C5H6MnN8 (Fdd2): theory against experiment

Volume: lab: 11.26 Å³/atom (103 K, diffraction) | calculated: r2SCAN+rVV10 10.67 Å³/atom